Computed values

orthorhombic ordered CeSi$_{0.5}$Ge$_{0.5}$(100) surface (Pmn2$_{1}$), 3.9 Å thick; LDA; surface energy: 1.27 J/m²
rhombohedral ordered Sr$_{0.5}$Ca$_{0.5}$F$_{2}$(11-20) surface (R-3m), 7.9 Å thick; PW91; calculated smallest direct gap: 5.570 eV
tetragonal LaCuSb$_{2}$ (lanthanum copper antimonide) (P4/nmm), (100) face, 8.7 Å thick; PBEsol (remark: doubtful); work function: 3.74 eV
trigonal Ga$_{6}$Al$_{2}$TeSe$_{7}$ (P3m1), aluminum-site silicon (site 2 of 2), doped with 16.7% silicon; LDA; calculated widest gap near the Fermi level: 0.249 eV; calculated gap between filled and empty levels: 0.000 eV
rocksalt RbCl(001) surface, 13.4 Å thick; MS2; calculated band gap: 5.35 eV; vs measured: bulk RbCl (rocksalt, Fm-3m): band gap = 8.2 eV (80 K, direct, Γ15(3/2)-Γ1 interband threshold, optical absorption)
rhombohedral ordered Sn$_{0.2}$Si$_{0.3}$Ge$_{0.5}$ (R3m); SevenNet-l3i5 (machine-learned potential); formation energy: 0.05 eV per atom
hcp Zn (P6$_{3}$/mmc), nickel at a substitutional site, site fraction 1/36; r2SCAN (remark: doubtful); substitution energy: -0.48 eV
ordered Bi$_{2}$Se$_{0.5}$Te$_{2.5}$, neutral tellurium vacancy (site 2 of 3) in a sheet, 20-atom cell, chemical potentials of the pure elements; PBEsol; formation energy: 1.24 eV
wurtzite AlAs (P63mc), neutral Al vacancy, 36-atom cell; PBE (remark: doubtful); net spin moment of the cell: 0.002 μB; largest spin moment on one atom: 0.000 μB
rhombohedral Mn$_{2}$NF (R-3m), fluorine-site chlorine, site fraction 1/7; PBE (remark: not the ground state; doubtful); largest spin moment on one atom: 3.522 μB
monoclinic ordered Sn$_{0.5}$Ge$_{0.5}$Se$_{2}$ (P2$_{1}$/c); PBEsol; density of states within about 0.4 eV of the Fermi level: 0.232 states/eV per atom
hexagonal Y$_{2}$OTe$_{2}$ (P-6m2); PBE; formation energy: -1.90 eV per atom
trigonal Mg$_{3}$Zn$_{2}$CdS$_{3}$Se$_{3}$ (P31m); PBEsol; calculated band gap: 1.74 eV
hexagonal-diamond Ge (P63/mmc), (11-20) surface, 16.2 Å film, hydrogen-capped; SCAN; ionization energy: 4.39 eV
Heusler Ni$_{2}$MnSn (Fm-3m), tin-site antimony, doped with 25% antimony; RPBE; density of states within about 0.4 eV of the Fermi level: 0.619 states/eV per atom; spin polarisation near the Fermi level: -25.24 %; net spin moment of the cell: 15.82 μB; largest spin moment on one atom: 3.515 μB
triclinic ordered In$_{0.75}$Ga$_{0.25}$Se (P1); PBE+D3(BJ); mean distance from Ga to its 4 nearest neighbours: 2.563 Å
monoclinic ordered Sc$_{0.6}$Al$_{0.4}$N (C2/m); LDA (remark: doubtful: it includes the strain energy of another functional's geometry); formation energy: -2.01 eV per atom
orthorhombic NbMo intermetallic (Cmmm), (010) face, 18.4 Å thick; PET-OMat-S (machine-learned potential); surface energy: 2.38 J/m²
ZrSSe (Imma), (110) surface, 10.7 Å film; r2SCAN; ionization energy: 6.02 eV
orthorhombic Sr$_{2}$PdO$_{3}$ (strontium palladium oxide) (Immm), (010) face, 4.0 Å thick; PBEsol; ionization energy: 3.40 eV
hexagonal TaP (tantalum phosphide) (P-6m2), (11-20) face, 9.9 Å thick; r2SCAN; calculated band gap: 0.00 eV; vs measured: bulk TaP (I41md): band gap = 0 eV (metallic, no gap)
TiAl (P-6m2), (11-20) surface, 7.2 Å film; LDA; work function: 3.59 eV
Hf2TiC3 (Cmmm), (010) surface, 20.3 Å film; r2SCAN; density of states within about 0.2 eV of the Fermi level: 0.119 states/eV per atom
hexagonal Mn$_{6}$SnBi intermetallic (P-6m2), neutral manganese vacancy (12-fold site), 24-atom simulation cell; PBE; density of states within about 0.4 eV of the Fermi level: 0.984 states/eV per atom; spin polarisation near the Fermi level: 16.34 %; net spin moment of the cell: 31.83 μB; largest spin moment on one atom: 2.747 μB
monoclinic GeSi$_{2}$(001) surface (C2/m), 4.5 Å slab, dangling bonds saturated with H; PBE; surface energy relative to the bulk and H2 molecules: 0.319 J/m²
monoclinic ordered Mg$_{0.75}$Cd$_{0.25}$O(010) surface (C2/m), 4.6 Å thick; SevenNet-0 (machine-learned potential); surface energy: 1.87 J/m²
rhombohedral AlBAs$_{2}$ (R3m), boron-site germanium, site fraction 1/7; PET-OMAD-S (machine-learned potential); substitution energy: -0.61 eV
rhombohedral Ge$_{2}$WCrTe$_{6}$ (R3), two-dimensional structure, layer count 2; vdW-DF-cx; magnetic moment: 0.26 μB per atom
trigonal Zn$_{2}$PI(11-20) surface (P3m1), 8.1 Å thick; PBE0@PBE; calculated band gap: 3.55 eV
rhombohedral LaAlH$_{6}$ (lanthanum aluminum hydride) (R-3m), (11-20) face, 9.7 Å thick; PBE; calculated smallest direct gap: 2.754 eV
rhombohedral In$_{2}$Ga$_{2}$AlAs$_{5}$ (indium gallium aluminum arsenide) (R3m), (11-20) face, 6.2 Å thick; PET-OMAD-S (machine-learned potential); surface energy: 0.61 J/m²
trigonal CdZnSeTe (P3m1); PBEsol; lattice constant a: 4.271 Å; lattice constant c: 14.11 Å